Simulation summary

At the LDA level, monoclinic Bi2Sb2SeTe5 (Cm) (remark: doubtful) shows a density of states N(E) averaged over approximately EF ± 0.2 eV of 0.063 states/eV per atom.
According to GFN1-xTB (tight binding), trigonal W2Mo2Se7Te (P3m1) has a direction-averaged hole mass mh (harmonic mean) of 0.727 m_0, a Hill shear modulus of 34.03 GPa, a polycrystalline Young's modulus (Hill) of 84.24 GPa, an elastic constant C11 of 155.9 GPa and an elastic constant C12 of 18.66 GPa.
At the PBEsol level, tetragonal V2Se5 (I4/mmm) shows a mean atomic volume of 33.4 Å³/atom.
According to PBE, monoclinic HfSi5N8 (Pm) has a ⟨d⟩ from the Hf site to its 4 NNs of 1.983 Å.
At the PBE level, tetragonal LiScNi2O4 (P4/mmm) shows a formation energy from the elements of -1.72 eV per atom.
According to PBE, monoclinic FeNiO2 (C2/m) (+2% biaxial strain in the (100) plane, other dimensions held) has a largest on-site spin moment of 3.385 μB, an E_strain of 7.124 meV/atom and a mean in-plane stress σ∥ (positive = tensile) of 6.545 GPa.
At the PBEsol level, tetragonal BaSrHf2O6 (P4/mmm) (+1% biaxial strain in the (100) plane) shows a mean atomic volume of 14.3 Å³/atom.
According to PET-OMAD-S (machine-learned potential), B33 HfPt (Cmcm) has a mean atomic volume of 18.3 Å³/atom. Measurements on HfPt (Pm-3m) find a volume of 16.85 Å³/atom (diffraction).
According to PET-OMat-S (machine-learned potential), orthorhombic ZrTiCr2Fe2 (Amm2) has a frequency of the lowest Γ-point optical mode (negative values denote imaginary frequencies) of 99.84 cm^-1.
According to MACE-MPA-0 (machine-learned potential), rhombohedral TiWN2 (R-3m) has a mean atomic volume of 9.9 Å³/atom.
At the vdW-DF level, trigonal InGaNAs (P3m1) (-1% biaxial strain in the (0001) plane) shows a calculated bandgap of 0.00 eV.
According to WC, trigonal ordered PbSe0.25Te0.75 (P3m1) has a CBM effective mass of 0.27 m_0.
At the PET-OMAD-S (machine-learned potential) level, rhombohedral Sc2Y2AlN5 (R3m) (+1.5% biaxial strain in the (0001) plane) shows a mean atomic volume of 12.1 Å³/atom.
According to PBEsol, tetragonal LaMnZn2 (P4/mmm) (-1.5% biaxial strain in the (001) plane) has a mean atomic volume of 18.1 Å³/atom.
At the PBEsol level, BaZr3O6 (P4/mmm) shows a density of states N(E) averaged over approximately EF ± 0.2 eV of 0.534 states/eV per atom.
According to PET-OMat-S (machine-learned potential), monoclinic NbW4 (C2/m) has a formation energy from the elements of -0.04 eV per atom.
According to PBE, Pb3Ti2SnO9 (Cm) has a shortest O–neighbor distance in the first coordination shell of 1.735 Å and a longest O–neighbour distance in the first coordination sphere of 2.072 Å.
At the PBE level, trigonal Ta2VC3 (P-3m1) (-0.8% uniaxial strain along [0001]) shows a density of states N(E) averaged over approximately EF ± 0.2 eV of 0.407 states/eV per atom, an E_strain of 0.919 meV/atom and a uniaxial stress (tension positive) of -3.515 GPa.
According to PBE, hexagonal NbPBr (P-6m2) (-1.5% biaxial strain in the (0001) plane) has a density of states N(E) averaged over approximately EF ± 0.4 eV of 0.642 states/eV per atom.
According to PBEsol, monoclinic TiW5N6 (C2/m) has a mean atomic volume of 10.4 Å³/atom.
At the PBE level, rhombohedral Ca2NCl (R-3m) shows a calculated direct band gap of 2.319 eV.
At the PBE level, rhombohedral LiF2H (R-3m) shows a frequency of the lowest Γ-point optical mode (negative values denote imaginary frequencies) of 148.8 cm^-1, a relative permittivity εr (electronic contribution, averaged over directions) of 1.893, a mean long-wavelength refractive index of 1.376 and a birefringence (ne − no) of 0.100. In the lab, it shows a refractive index of 1.319 (at 589 nm, middle principal value).
At the PBEsol+D3(BJ) level, cubic NaLiSiH6 (F-43m) (-0.5% uniaxial strain along [111]) shows an E_strain of 0.101 meV/atom and a uniaxial stress (tension positive) of -0.297 GPa.
At the GFN1-xTB (tight binding) level, zinc blende InP (F-43m) (-0.5% biaxial strain in the (001) plane) shows an E_strain of 0.315 meV/atom and a mean in-plane stress σ∥ (positive = tensile) of -0.393 GPa.